When rhombohedral Ga4BAs5 (R3m) is calculated with DFT-PBEsol, the formation energy is -0.14 eV/atom. We ran PET-MAD-S 1.6 (machine-learned potential) on cubic Ba2AlVO6 (Fm-3m) and found that its bulk modulus is 177 GPa. We ran MACE-MPA-0 (machine-learned potential) on Pd3CuIn2 (P4/mmm) (remark: without LO-TO splitting) and found that its highest zone-center phonon frequency is 169 cm-1. We ran DFT-PBEsol on tetragonal Cr3WSb8 (P422) (-3.6% biaxial strain in the (110) plane) and found that its calculated band gap is 0.00 eV. When rhombohedral SrSiF6 (R-3) (on the lattice of CaSiF6) is calculated with DFT-r2SCAN (remark: without LO-TO splitting), the highest zone-center phonon frequency is 718 cm-1. We ran DFT-PBEsol on orthorhombic W3Zn2CdMg6 (Fmmm) (remark: without LO-TO splitting) and found that its highest zone-center phonon frequency is 347 cm-1. When NbW5Mo2 (I4/mmm) is calculated with PET-OMAD-S (machine-learned potential) (remark: without LO-TO splitting), the highest zone-center phonon frequency is 259 cm-1. When monoclinic K2Na2ThS4 (C2/m) is calculated with SevenNet-l3i5 (machine-learned potential), the volume is 30.5 Å³/atom. We ran DFT-HSE06 on orthorhombic Hf3PbO8 (Immm) and found that its calculated smallest direct gap is 2.953 eV. We ran sX-LDA on B2 FeSi and found that its calculated band gap is 0.00 eV. Experiment gives FeSi (B20 cubic chiral, P213) a band gap of 0.06 eV (single crystal, electrical resistivity). When tetragonal CdZnGe2Sb4 (I-4) is calculated with DFT-r2SCAN (remark: without LO-TO splitting), the highest zone-center phonon frequency is 221 cm-1. We ran DFT-r2SCAN on tetragonal BSi2Bi (I-42d) and found that its elastic constant C33 is 138.8 GPa, its elastic constant C44 is 77.36 GPa, its Poisson's ratio (Hill average) is 0.221, its longitudinal speed of sound in a polycrystal is 5.351 km/s, its transverse speed of sound in a polycrystal is 3.202 km/s and its elastic Debye temperature is 392.3 K.